First-principles data

rhombohedral CuFeO2
functional: HSE06
largest atomic moment: 4.06 μB
magnetisation: 1.27 T
measured: ordered moment = 4.4 μB (delafosite, for Fe), saturation moment per atom = 1.25 μB (delafossite, rhombohedral, powder, in a saturating field, 8 K, pulsed-field magnetization)